{"formula": "PdRb2C2", "sg": "P-3m1, trigonal", "xc": "r2SCAN+rVV10", "incompressibility [GPa]": 37}
{"formula": "Mo3ZnSe4", "sg": "P1, triclinic", "xc": "r2SCAN meta-GGA", "incompressibility [GPa]": 73}
{"formula": "CrVTa", "sg": "Imma, orthorhombic", "xc": "r2SCAN meta-GGA", "incompressibility [GPa]": 235}
{"formula": "PdSn4", "sg": "Ccce", "xc": "GGA-PBE", "incompressibility [GPa]": 56, "experimental value": "bulk modulus 89 GPa (powder)"}
{"formula": "NiNbP", "sg": "P-62m, hexagonal", "xc": "r2SCAN meta-GGA", "incompressibility [GPa]": 223}
{"formula": "BiAuCsAs", "sg": "C2221, orthorhombic", "xc": "r2SCAN+rVV10", "incompressibility [GPa]": 23}
{"formula": "Tl2HgO2", "sg": "C2/m", "xc": "r2SCAN+rVV10", "incompressibility [GPa]": 23}
{"formula": "Ba3Si2As4", "sg": "C2/c, monoclinic", "xc": "r2SCAN+rVV10", "incompressibility [GPa]": 43}
{"formula": "Ba2Nb5O9", "sg": "P4/mmm", "xc": "r2SCAN meta-GGA", "incompressibility [GPa]": 194}
{"formula": "NbTlO4", "sg": "P2/c, monoclinic", "xc": "r2SCAN+rVV10", "incompressibility [GPa]": 153}
{"formula": "InAu2Gd", "sg": "Fm-3m, cubic", "xc": "r2SCAN meta-GGA", "incompressibility [GPa]": 97}
{"formula": "Rb3SO4F", "sg": "P-43m, cubic", "xc": "r2SCAN meta-GGA", "incompressibility [GPa]": 31}